Computed values

* W3MoSe8 [Pmm2]: hybrid DFT (HSE06) calculated widest gap in the density of states around E_F 1.337 eV, calculated energy separation between the highest filled and lowest empty states 1.337 eV
* trigonal InAl2As2P [P3m1, trigonal], neutral P_As (next to 4 Al), 54-atom cell: DFT-PBEsol calculated widest gap in the density of states around E_F 1.380 eV, calculated energy separation between the highest filled and lowest empty states 1.380 eV
* Cs3ZnBr5 [I4/mcm], Ga substituting for Zn, 1 in 4: DFT (r2SCAN) calculated widest gap in the density of states around E_F 2.237 eV, calculated energy separation between the highest filled and lowest empty states 0.648 eV
* monoclinic ordered Ge0.25Si0.75O2 [C2/m, monoclinic], neutral V_Si (site 2 of 2), 36-atom cell: DFT-PBEsol (remark: doubtful: the moment doesn't fit the electron count, so bands are partly filled on this k-mesh) calculated widest gap in the density of states around E_F 3.795 eV, calculated energy separation between the highest filled and lowest empty states 0.000 eV
* K3TaO8 [I-42m], neutral K vacancy (4-fold site), 24-atom cell: DFT (LDA) calculated widest gap in the density of states around E_F 3.096 eV, calculated energy separation between the highest filled and lowest empty states 0.000 eV
* BN, C_N in a sheet, 1 in 16: PBE0+D4 calculated widest gap in the density of states around E_F 3.092 eV, calculated energy separation between the highest filled and lowest empty states 2.776 eV, total spin moment m_s of the cell 1 Bohr magnetons, maximum spin magnetic moment on a single atom 0.239 Bohr magnetons
* tetragonal ordered Hf0.5Zr0.5SiO4 [I-4m2, tetragonal], neutral V_Si (site 1 of 2), 36-atom cell: DFT-PBEsol calculated widest gap in the density of states around E_F 3.814 eV, calculated energy separation between the highest filled and lowest empty states 0.000 eV
* Cd5ZnS6 [P3m1], neutral S vacancy (site 4 of 6), 48-atom cell: HSE06@PBE calculated widest gap in the density of states around E_F 1.602 eV, calculated energy separation between the highest filled and lowest empty states 1.602 eV
* AgBiSCl2 [Cmcm], Ge substituting for Bi, 1 in 6: vdW-DF-C09 calculated widest gap in the density of states around E_F 0.996 eV, calculated energy separation between the highest filled and lowest empty states 0.000 eV
* monoclinic ordered CuIn0.25Ga0.75O2 [P2/m, monoclinic], Sn_Ga (site 1 of 3), 1 in 6: DFT (r2SCAN) calculated widest gap in the density of states around E_F 0.571 eV, calculated energy separation between the highest filled and lowest empty states 0.000 eV
* trigonal ordered Sn0.2Si0.8C [P3m1, trigonal], In_Sn, 1 in 4: r2SCAN+rVV10 calculated widest gap in the density of states around E_F 1.072 eV, calculated energy separation between the highest filled and lowest empty states 0.000 eV
* trigonal ordered SnS1.5Se0.5 [P3m1, trigonal], neutral V_Se, 24-atom cell: HSE06@PBE calculated widest gap in the density of states around E_F 0.707 eV, calculated energy separation between the highest filled and lowest empty states 0.707 eV
* rhombohedral ordered LiTa0.5Nb0.5O3 [R3, rhombohedral]: DFT-PBE calculated widest gap in the density of states around E_F 4.171 eV, calculated energy separation between the highest filled and lowest empty states 4.171 eV
* orthorhombic ordered Ge1.5Si1.5N4 [Imm2, orthorhombic], neutral Si_Ge (4-fold site), 28-atom cell: DFT-PBEsol calculated widest gap in the density of states around E_F 1.795 eV, calculated energy separation between the highest filled and lowest empty states 1.795 eV
* monoclinic BaSrF2ClI [Pm, monoclinic], Te_Cl (9-fold site), 25% Te: RPBE calculated widest gap in the density of states around E_F 2.946 eV, calculated energy separation between the highest filled and lowest empty states 0.518 eV
* BiSb3Te4Se2, sheet: DFT-PBE calculated widest gap in the density of states around E_F 0.838 eV, calculated energy separation between the highest filled and lowest empty states 0.838 eV
* Ga4Se3S [P3m1], under -2.4% of biaxial strain in the (0001) plane: DFT (LDA) calculated widest gap in the density of states around E_F 1.233 eV, calculated energy separation between the highest filled and lowest empty states 1.233 eV
* α-cristobalite GeO2 [P4_12_12, tetragonal], neutral O_i, 24-atom cell: DFT-PBE calculated widest gap in the density of states around E_F 2.207 eV, calculated energy separation between the highest filled and lowest empty states 2.207 eV [experiment: undoped GeO2 (rutile, P42/mnm): band gap = 4.68 eV (10 K, optical absorption)]
* rhombohedral NaInF4 [R-3m, rhombohedral]: HSE06@PBE calculated widest gap in the density of states around E_F 6.314 eV, calculated energy separation between the highest filled and lowest empty states 6.314 eV
* monoclinic LuNbO4 [P2/c, monoclinic], neutral V_O (4-fold site), 24-atom cell: HSE06@PBE calculated widest gap in the density of states around E_F 3.114 eV, calculated energy separation between the highest filled and lowest empty states 1.906 eV
* In4GaAlP6 [P1], neutral H interstitial, 36-atom cell: revPBE+D3(BJ) calculated widest gap in the density of states around E_F 1.049 eV, calculated energy separation between the highest filled and lowest empty states 0.000 eV
* orthorhombic SnO [Pmn2_1, orthorhombic], Bi_Sn, 25% Bi: DFT (LDA) calculated widest gap in the density of states around E_F 0.442 eV, calculated energy separation between the highest filled and lowest empty states 0.000 eV [experiment: undoped SnO (P4/nmm): band gap = 0.7 eV (indirect, optical absorption)]
* monoclinic ordered In0.2Al0.8P [Cm, monoclinic], neutral V_Al (site 1 of 4), 30-atom cell: DFT (LDA) (remark: doubtful: the moment doesn't fit the electron count, so bands are partly filled on this k-mesh) calculated widest gap in the density of states around E_F 0.798 eV, calculated energy separation between the highest filled and lowest empty states 0.000 eV
* tetragonal TiGeO4 [P-42_1m, tetragonal], neutral V_O (next to 2 Ge and 1 Ti), 24-atom cell: DFT-PBEsol calculated widest gap in the density of states around E_F 0.685 eV, calculated energy separation between the highest filled and lowest empty states 0.685 eV